DFT results

Crystal	Space group	System	Theory	Theoretical E_g [eV]	lab value
ScIn2AlN4	Cm	-	PBE+D2	1.21	-
LiNbO3-type lithium metatantalate	-	-1.2% biaxial strain in the (11-20) plane	r2SCAN meta-GGA	4.36	unstrained LiTaO3 (R3c): band gap = 4.64 eV (optical absorption edge)
tetragonal ordered Hf₀.₄Zr₀.₆O₂	I4/mmm	+2% biaxial strain in the (001) plane	r2SCAN meta-GGA	3.56	-
triclinic BiPbP₁₂	P-1	-	GGA-PBE	0.00	-